DFT results

crystal & space group & case & functional & remark & result & experiment \\
\hline
O5TiW & #107 & - & DFT-PBE & doubtful & electron effective mass 0.38 m_e & - \\
InTe & - & 2D slab & PBE0@PBE & - & theoretical E_gap 2.46 eV & - \\
CaO2Sn & #99 & - & HSE06@PBE & - & theoretical minimum direct energy gap 2.410 eV & - \\
AgH8Li3N4 & #82 & (001) plane strained biaxially by -1.5% & revTPSS & - & electron effective mass 0.52 m_e & - \\
AsCa3Sb & #25 & (001) plane strained biaxially by -1% & DFT-PBE & - & d_max from As to its first coordination shell 3.018 Å; εzz (z normal to the (001) plane) 0.664 % & - \\
Pb2SSe & P4/nmm & - & rVV10 & - & average volume per atom 28.9 Å³/atom & - \\
α-quartz O2Si & - & uniaxially strained by +2% along [0001] & WC & - & average volume per atom 13.2 Å³/atom & unstrained O2Si (P3221): volume = 13.03 Å³/atom (diffraction) \\
Na3SbSeS3 & R3m & -0.75% biaxial strain in the (0001) plane & DFT-r2SCAN & - & electron effective mass 0.85 m_e & - \\
GeNi4Si & #187 & - & DFT-PBE & - & ΔHf -0.38 eV/atom & - \\
SSe3W2 & - & 2D slab, in-plane uniaxial ε = +3%, ⊥ shortest lattice translation & Stillinger-Weber (force field) & - & strain energy per atom 10.36 meV/atom; 2D uniaxial stress σ (positive in tension) 3.575 N/m & - \\
Co3Pd & #187 & - & SevenNet-0 (machine-learned potential) & - & bulk modulus K 175 GPa & - \\
FeO4Y2 & #139 & at 4 GPa & DFT-PBE & - & mean density of states in a window of roughly ±0.2 eV centred on EF 0.330 states/eV per atom; electron spin polarization in an energy window around EF -70.38 %; max. atomic spin moment ms 2.702 μB & - \\
zinc-blende GaN & #216 & uniaxially strained by +1% along [111] & MACE-MPA-0 (machine-learned potential) & - & average volume per atom 11.8 Å³/atom & unstrained GaN (P63mc): volume = 11.52 Å³/atom (diffraction) \\
monoclinic HfO2 & P21/c & -0.75% biaxial strain in the (001) plane & vdW-DF-cx & - & electron effective mass 1.31 m_e & - \\
P4Pb3TaZn & #215 & at 8 GPa & DFT-PBE & - & average volume per atom 25.0 Å³/atom & - \\
Ge5Pb & #4 & - & PET-MAD-S 1.6 (machine-learned potential) & - & lowest zone-center optical phonon frequency (negative if imaginary) 37.65 cm^-1 & - \\
LiNbO3 & #12 & - & DFT-PBE & doubtful: it includes the strain energy of another functional's geometry & total energy with respect to the R-3c structure 8.99 meV/atom & - \\
Al8P7As & Cm & +1% biaxial strain in the (010) plane & DFT-PBEsol & doubtful & electron effective mass 0.19 m_e & - \\
Li2Ta4O11 & R-3c & - & DFT-r2SCAN & - & average volume per atom 12.1 Å³/atom & - \\
hexagonal B2Re & - & uniaxially strained by +1% along [1-100] & DFT-PBEsol & without LO-TO splitting & highest Γ-point phonon frequency 798 cm^-1 & - \\
CaCu5-type YCu5 & P6/mmm & -1.5% biaxial strain in the (0001) plane, other dimensions held & DFT-PBEsol & doubtful: the average over energy may be far from the value at the Fermi level itself, and can even change the other way & mean density of states in a window of roughly ±0.2 eV centred on EF 0.536 states/eV per atom & - \\
TaNbMo2 & P2/m & +3.6% uniaxial strain along [100], other dimensions held & DFT-PBE & - & mean density of states in a window of roughly ±0.2 eV centred on EF 0.673 states/eV per atom; Fermi velocity averaged over the Fermi surface 5.999 10⁵ m/s & - \\
Ge2PbSi & #25 & - & AM05 & - & ΔHf 0.24 eV/atom & - \\
La2Mn2O3Se2 & I4/mmm & -3% uniaxial strain along [100], other dimensions held & DFT-r2SCAN & - & max. atomic spin moment ms 3.893 μB; strain energy per atom 9.560 meV/atom; σ_uniaxial (tensile > 0) -5.888 GPa & unstrained La2Mn2O3Se2 (tetragonal layered, I4/mmm): ordered moment = 4.5 μB (for Mn, neutron powder diffraction) \\
CuAu-ordered GaAlN2 & P-4m2 & - & DFT (LDA) & - & theoretical minimum direct energy gap 3.034 eV & - \\
hexagonal InNi2 & #194 & - & DFT-PBE & - & theoretical density 9.077 g/cm^3; mean nearest-neighbour distance 2.539 Å; lattice parameter a 4.320 Å; lattice parameter c 5.257 Å; avg. NN distance at the In site (11 neighbors) 2.696 Å & a = 4.17, c = 5.12 Å (β, NiAs type) \\
PdCo7 & Fmmm & - & PET-OMat-S (machine-learned potential) & - & average volume per atom 11.5 Å³/atom & - \\
GeSi3 & #5 & (001) plane strained biaxially by -4.5% & GFN1-xTB (tight binding) & - & average volume per atom 22.5 Å³/atom & - \\
Ag5CuSn2 & #6 & - & DFT-PBE & - & mean density of states in a window of roughly ±0.2 eV centred on EF 0.260 states/eV per atom & - \\
Pt3S2Se6Ta & #6 & (010) plane strained biaxially by -2% & PBE+D3(BJ) & doubtful & mean density of states in a window of roughly ±0.4 eV centred on EF 0.272 states/eV per atom & - \\
C2Cs2Pd & #164 & - & HSE06@PBE & - & theoretical E_gap 2.75 eV & - \\
HfSi4Ti3 & #11 & (001) plane strained biaxially by +3% & RPBE & - & mean density of states in a window of roughly ±0.4 eV centred on EF 0.442 states/eV per atom & - \\